* dolomite-type MgSrC2O6, biaxially strained by +2% in the (0001) plane: TASK calculated band gap Eg 6.62 eV
* intermetallic Sc4Au3In (R-3m), biaxially strained by +1% in the (10-10) plane: r²SCAN+SOC calculated band gap Eg 0.00 eV
* strontium tantalum oxide (Sr2TaO4) (I4/mmm), at 2 GPa: HSE calculated band gap Eg 0.00 eV
* titanium orthosilicate (TiSiO4) (I-4), +2% biaxial strain parallel to (001), zero out-of-plane strain: PBEsol+U calculated band gap Eg 4.05 eV
* lithium oxide (Li2O) (P4_2/mnm), -1.5% [100] uniaxial strain: HSE calculated band gap Eg 5.21 eV; vs expt.: unstrained Li2O (Fm-3m): band gap = 8.0 eV
* MnFe2Pd3 (P4/mmm): r²SCAN (remark: not the ground state) calculated band gap Eg 0.00 eV
* RhAsSe (P2_13), at 10 GPa: HSE calculated band gap Eg 1.68 eV
* Zn2CdAl2Se6 (P1): HSE calculated band gap Eg 2.64 eV
* La3YSe6 (P3m1): LAK calculated band gap Eg 2.22 eV
* BiSbSTeSe (Cm): HSE06+D3(BJ) calculated band gap Eg 0.60 eV
* InGaN2 (Cm): GGA-PBEsol calculated band gap Eg 0.45 eV; vs expt.: In0.5Ga0.5N (alloy, wurtzite, P63mc): band gap = 1.75 eV (film, 295 K, optical absorption)
* cubic barium titanate: QSGW calculated band gap Eg 3.89 eV; vs expt.: band gap = 3.41 eV (thermal gap from high-temperature equilibrium conductivity (above 600 C), conductivity minimum vs PO2)
* cubic strontium fluoride, initial structure: fluorite: HSE calculated band gap Eg 9.02 eV
* dicobalt carbide (Co2C) (Pnnm), biaxially strained by -1.5% in the (001) plane: LDA calculated band gap Eg 0.00 eV
* intermetallic LaNb2Ru3 (P4/mmm): HSE calculated band gap Eg 0.00 eV
* GaO (Imm2), +1% uniaxial strain along [010]: r²SCAN calculated band gap Eg 2.07 eV
* intermetallic Ni2CuAl2 (P3m1): HSE calculated band gap Eg 0.00 eV
* SrB2C2 (P4/mbm): r²SCAN calculated band gap Eg 0.00 eV
* GaSb4P2As3 (Imm2): r²SCAN+rVV10 calculated band gap Eg 0.00 eV
* sodium strontium lead chloride (Na2SrPbCl6) (R3), +3.38% shear, axes [11-20] and [1-100]: GGA-PBEsol calculated band gap Eg 4.29 eV
* intermetallic MgScNi (I4mm): WC calculated band gap Eg 0.00 eV
* In2SnSTe2 (P3m1): HISS calculated band gap Eg 0.00 eV
* B4PAsSb2 (R3m), -0.5% uniaxial strain along [11-20]: mBJ calculated band gap Eg 0.93 eV
* Cu2La2Ba2S4TeSe (Amm2): RS-DDH calculated band gap Eg 2.03 eV